Computed values

According to PET-MAD-S 1.6+D3(BJ) (machine-learned potential), tetraarsenic pentasulfide (No. 11) (at 2 GPa) has a V/N of 22.8 A^3/atom. In the lab, As4S5 (P21/m) at ambient pressure shows a volume of 25.16 Å³/atom (diffraction).

At the HISS+SOC level, AgCuSc2Se4 (No. 121) (-0.75% uniaxial strain along [001]) shows a calculated lowest direct band-gap energy E_dir of 2.668 eV.

According to r2SCAN meta-GGA, YZnIn5 (No. 123) has a DOS within ~0.2 eV of EF of 0.386 states/eV per atom.

At the TM level, ordered MgMnSi0.75Ge0.25 (No. 107) (+1.5% uniaxial strain along [110]) (remark: not the ground state; doubtful: the cell isn't fully relaxed) shows a total magnetic moment per atom of 0.66 μ_B/atom.

At the r2SCAN meta-GGA level, TiAl5 (No. 38) shows a DOS within ~0.2 eV of EF of 0.541 states/eV per atom, a Drude plasma energy ħω_p averaged over directions of 5.435 eV and a ρ × λ (directional average) of 11.09 10⁻¹⁶ Ω m².

According to revTPSS, HfIr3 (Pm-3m) has an E_form of -0.81 eV/atom.

According to r2SCAN meta-GGA, magnesium silicon nitride (No. 160) (remark: without LO-TO splitting) has a highest Γ-point phonon frequency of 1066 cm^-1. Measurements on MgSiN2 (wurtzite-derived orthorhombic, Pna21) find a highest zone-centre phonon of 1026 cm⁻¹ (powder, Raman).

At the OFR2 level, silver aluminum selenide (No. 156) (-1% biaxial strain in the (0001) plane) shows a V/N of 20.7 A^3/atom. In experiments on unstrained AgAlSe2 (I-42d), the volume is 23.83 Å³/atom (diffraction).

At the HISS level, Zr2MoAu (No. 225) (+3% biaxial strain in the (001) plane) shows a calculated Eg of 0.00 eV.

At the r2SCAN meta-GGA level, Cu2GeS2Te (No. 44) (+1% uniaxial strain along [010]) shows a calculated lowest direct band-gap energy E_dir of 0.434 eV.

At the r2SCAN+D3(BJ) level, InNbO3 (No. 160) shows a V/N of 13.5 A^3/atom.

According to SevenNet-0 (machine-learned potential), Na2SnO3 (C2/c) has an E_form of -1.70 eV/atom. As measured, Na2SnO3 (phase not stated) has a formation enthalpy of -1154 kJ/mol.